Simulation summary

## MoSeTe [P-3m1, trigonal]
HSE06@PBE results
calculated band gap: 0.79 eV

## ReMoSe4, freestanding sheet, isotropic in-plane strain of -0.5%
PBEsol results
calculated band gap: 0.00 eV

## Mg2Hg2STe3 [Pmm2]
PET-OMat-S (machine-learned potential) results
volume: 32.7 Å³/atom

## ZnMg5S6 [R3, rhombohedral]
r2SCAN+D4 results
volume: 21.9 Å³/atom

## SiO2 [P41212], at 4 GPa
HSEsol results
calculated smallest direct gap: 7.660 eV
observed: SiO2 (P42/mnm) at ambient pressure: optical gap = 8.75 eV (single crystal, 290 K, optical absorption threshold)

## SnCuInAg [Pm, monoclinic], at a pressure of 1 GPa
PBE results
longest distance from Sn to its first shell of neighbours: 3.311 Å
change in volume: -1.667 %

## pilsenite (Bi4Te3), +3% biaxial strain parallel to (0001)
LDA results
volume: 33.9 Å³/atom
observed: unstrained Bi4Te3 (R-3m): volume = 34.22 Å³/atom (diffraction)

## AlGaAsSb [P3m1, trigonal], +1.6% biaxial strain parallel to (0001)
r2SCAN results
remark: without LO-TO splitting
highest zone-center phonon frequency: 316 cm-1

## calcium orthostannate (Ca2SnO4) [Pbam, orthorhombic], ε_[001] = -0.5%, uniaxial
PET-MAD-S 1.6+D3(BJ) (machine-learned potential) results
volume: 12.8 Å³/atom
observed: unstrained Ca2SnO4 (Pbam): volume = 13.02 Å³/atom (diffraction)

## TiZrBa2O6 [Pmm2, orthorhombic], uniaxial strain ∥ [100]: +1.6%, transverse dimensions constant
PBEsol results
energy relative to the unstrained cell: 2.965 meV/atom
uniaxial stress, positive in tension: 4.517 GPa

## PtV3 [Pm-3n, cubic]
LAK results
volume: 14.0 Å³/atom
observed: volume = 13.89 Å³/atom (diffraction)

## Cs2O6IBr [Cm]
PBEsol results
lowest optical phonon at the zone centre (negative if imaginary): 52.10 cm⁻¹
mean electronic relative permittivity: 3.339
long-wavelength refractive index (mean over directions): 1.827

## Ba4PbZr5O15 [P4/mmm]
MACE-MPA-0 (machine-learned potential) results
remark: without LO-TO splitting
highest zone-center phonon frequency: 737 cm-1

## Al4B4Sb5As3 [P3m1, trigonal]
MACE-MPA-0 (machine-learned potential) results
shear modulus (Hill average): 30.72 GPa
Young's modulus (Hill average): 80.95 GPa
elastic constant C11: 107.1 GPa
elastic constant C12: 49.78 GPa
elastic constant C13: 52.05 GPa
elastic constant C33: 152.2 GPa

## GaPtLiCl6 [P-31c, trigonal]
MACE-MPA-0 (machine-learned potential) results
remark: without LO-TO splitting
highest zone-center phonon frequency: 260 cm-1

## Sn5HfN8 [I-4, tetragonal]
HSE06@PBE results
calculated band gap: 1.42 eV

## Sn5Pb5S6Te4 [Cm, monoclinic], +2.4% biaxial strain in (100), no Poisson relaxation
PET-OMAD-S (machine-learned potential) results
energy relative to the unstrained cell: 9.511 meV/atom
mean in-plane stress, positive in tension: 2.103 GPa

## VPtSi [F-43m]
SCAN results
net magnetic moment: 0.33 μB/atom

## yttrium orthoaluminate (YAlO3) [R-3c, rhombohedral], +0.5% biaxial strain parallel to (0001)
PBEsol results
static dielectric constant: 52.7
observed: unstrained YAlO3 (Pnma): static permittivity = 16 (298 K)

## ordered Ge2.5Si0.5N4 [Pm, monoclinic]
HSEsol results
calculated smallest direct gap: 3.979 eV

## Hf2N [P42/mnm], +2.4% biaxial strain in the (001) plane
SevenNet-l3i5 (machine-learned potential) results
volume: 15.9 Å³/atom

## MoTiGe2Si2 [F222, orthorhombic]
r2SCAN results
volume: 14.6 Å³/atom

## W2GaCuO8 [P2, monoclinic]
PET-MAD-S 1.6 (machine-learned potential) results
shear modulus (Hill average): 50.12 GPa
Young's modulus (Hill average): 136.1 GPa

## Al2PCl2Br [P2/m]
PBE+D3(BJ) results
calculated band gap: 1.92 eV

## full-Heusler AlFeCo2, ε_[001] = +0.5%, uniaxial
CHGNet 0.3.0 (machine-learned potential) results
volume: 11.6 Å³/atom

## Al3P2As [P3m1, trigonal]
PET-OMAD-S (machine-learned potential) results
volume: 21.2 Å³/atom

## delafossite CuRhO2 [R-3m], +1.6% uniaxial strain along [1-100]
r2SCAN results
lattice constant a: 3.123 Å
lattice constant c: 17.00 Å
density: 6.958 g/cm³
mean distance to the nearest neighbour: 1.887 Å
shortest distance from Cu to its first shell of neighbours: 1.831 Å
longest distance from Cu to its first shell of neighbours: 1.831 Å
observed: unstrained CuRhO2 (R-3m): a = 3.08, c = 17.09 Å

## SnCd2Pb2Se5 [R3m, rhombohedral]
PET-OMAD-S (machine-learned potential) results
formation energy: -0.48 eV/atom

## ε-indium monoselenide [P-6m2, hexagonal], -2.4% biaxial strain in (0001), no Poisson relaxation
LDA results
remark: without LO-TO splitting
highest zone-center phonon frequency: 242 cm-1
observed: unstrained InSe (P-6m2): highest zone-centre phonon = 226 cm⁻¹ (Raman scattering)

## cubic perovskite strontium cobaltite [Pm-3m, cubic], -3% biaxial strain parallel to (001)
MACE-MPA-0 (machine-learned potential) results
volume: 11.5 Å³/atom
observed: unstrained SrCoO3 (Pm-3m): volume = 11.23 Å³/atom (diffraction)

## ordered Hf0.5Zr0.5O2 [Pc, monoclinic], -1.5% biaxial strain in (001), no Poisson relaxation
r2SCAN results
hole mass (harmonic mean over directions): 2.002 m_e
energy relative to the unstrained cell: 9.559 meV/atom
mean in-plane stress, positive in tension: -8.997 GPa

## FeNiF4 [Cmmm]
PBE results
net magnetic moment: 1.00 μB/atom